DFT results

With PET-OMat-S (machine-learned potential), we obtain for LiNSSr$_{2}$ in P4/mmm, tetragonal a volume per atom of 21.0 A^3/atom.

With GGA-PBEsol, we obtain for strontium thioindate in I422, tetragonal a volume per atom of 25.2 A^3/atom. Experimentally, SrIn2S4 (Fddd) has a volume of 25.66 Å³/atom (diffraction).